As measured, ZnCr2S4 (Fd-3m) has a volume of 17.72 Å³/atom (diffraction). thiospinel ZnCr2S4 was studied in rVV10, where its volume equals 18.2 Å³/atom.
Heusler Mn2VGa was studied in r2SCAN+D3, where its E_f equals -0.32 eV atom⁻¹.